Calculated properties

PBEsol predicts that CoNi3Si4 (Pm) has a volume of 11.7 Å^3/atom.

r2SCAN gives Si2GeSb4 (P2_1/m) a DOS within ~0.4 eV of E_F of 0.335 states/eV per atom.

PBE gives ScV2Ru5B2 (Cmmm) a volume of 12.7 Å^3/atom.

PBE+D3(BJ) predicts that In3Al2As3Bi2 (R3m) has a ΔH_f of -0.06 eV/atom.

r²SCAN+D4 predicts that GaAl7N8 (Pmm2) (+1% [001] uniaxial strain) has a volume of 10.5 Å^3/atom.

PBE gives Nb5Cu4Si4 (I4/m) (+1% biaxial strain in the (001) plane) a DOS within ~0.4 eV of E_F of 0.360 states/eV per atom, a strain energy per atom of 2.563 meV/atom and a mean biaxial stress (tension positive) of 2.904 GPa.

MACE-MPA-0 (machine-learned potential) predicts that TaVMoO8 (Cm) ((010)-plane biaxial strain: -2.25%) has a strain energy per atom of 11.21 meV/atom and a mean biaxial stress (tension positive) of -6.152 GPa.

PBE+D3(BJ) gives 1T-SnSSe ((0001)-plane biaxial strain: -1.2%) a volume of 23.7 Å^3/atom.

PBEsol gives GeNi2O4 (I-42m) a magnetization M of 0.57 Bohr magnetons per atom.

PET-OMat-S (machine-learned potential) predicts that CuPt-ordered In2AsSb has a minimum optical phonon frequency ω_min at the Γ point (imaginary modes negative) of 33.38 1/cm.

rev-vdW-DF2 gives WMo3Se3Te5 (P3m1) a direction-averaged hole mass m_h (harmonic mean) of 1.037 m_0.

PBE+U predicts that KMn4O8 (C2/m) has a ΔH_f of -1.95 eV/atom.

PBE predicts that NaGa4 (I4/mmm) (-3.6% biaxial strain in the (001) plane) has a volume of 19.9 Å^3/atom. In experiments on unstrained NaGa4 (I4/mmm), the volume is 19.96 Å³/atom (diffraction).

WC predicts that SrLuAl4Ge4 (P2/m) (remark: doubtful: it includes the strain energy of another functional's geometry) has a ΔH_f of -0.42 eV/atom.

HSE06@PBE gives GaInO3 (R3c) a computed electronic band gap of 2.97 eV. When GaInO3 (β-Ga2O3 type, C2/m) is measured, the band gap is 3.3 eV (approximate).

LDA predicts that TeMo3O12 (Pm) (remark: doubtful) has a DOS within ~0.4 eV of E_F of 0.095 states/eV per atom.

PBE predicts that Al8NAs4Sb3 (P3m1) has a DOS within ~0.4 eV of E_F of 0.081 states/eV per atom.

rSCAN gives YScGaN3 (Imm2) (remark: doubtful: it includes the strain energy of another functional's geometry) a ΔH_f of -1.34 eV/atom.

AM05 gives Mg3ZnO4 (R3m) a volume of 9.7 Å^3/atom.

PBEsol predicts that hcp lithium metal (P6_3/mmc) has a bulk elastic modulus of 14 GPa. In experiments on Li (phase not stated), the bulk modulus is 12 GPa (single crystal, 195 K, single-crystal elastic constants).

r2SCAN predicts that Z phase (NbCrN) (ε_biax = -1.5% in the (001) plane, all other strains zero) has a DOS within ~0.2 eV of E_F of 0.336 states/eV per atom, a strain energy per atom of 13.37 meV/atom and a mean biaxial stress (tension positive) of -13.40 GPa.

LDA gives NbTaC2 (P4/mmm) (remark: without LO-TO splitting) a highest Γ-point phonon frequency of 622 1/cm.

r2SCAN gives Li2TiTa (Pmm2) a DOS within ~0.2 eV of E_F of 0.642 states/eV per atom and an average Fermi velocity of 4.292 10⁵ m/s.

PBEsol predicts that Ge2ZrSnO6 (Fm-3m) has a volumetric mass density of 5.646 g/cc, a mean nearest-neighbour distance of 2.183 Å, a unit cell dimension a of 8.097 Å and an average nearest-neighbor distance at the 12-coordinate Ge site of 2.863 Å.

LDA predicts that Al2TeSe (R3m) has a C13 of 11.29 GPa, a C33 of 31.07 GPa, a C44 of 8.12 GPa and a ν_H of 0.256.

PBE0@PBE predicts that HgZn3S4 (Pm) (at 3 GPa) has a computed electronic band gap of 3.10 eV.

PBE predicts that WMoN2 (Pmm2) has a volume of 10.3 Å^3/atom.

LDA+SOC predicts that a sheet of Ge2SeTe (uniaxial ΔL/L_0 = -2% along the in-plane direction orthogonal to a shortest lattice vector) has a m_e* of 0.18 m_0.

PBE gives HfSnO4 (Cmmm) (-1.5% [010] uniaxial strain) a volume of 12.5 Å^3/atom.

PBEsol predicts that half-Heusler LiInSn has a volume of 25.3 Å^3/atom. Experiment gives it a volume of 24.80 Å³/atom (diffraction).

PBE+D3(BJ) predicts that HfTiPtSe6 (P3m1) (+1.5% biaxial strain in the (0001) plane) has a volume of 22.3 Å^3/atom.

optB88-vdW gives Y3InGa2N6 (P3m1) a m_e* of 0.19 m_0.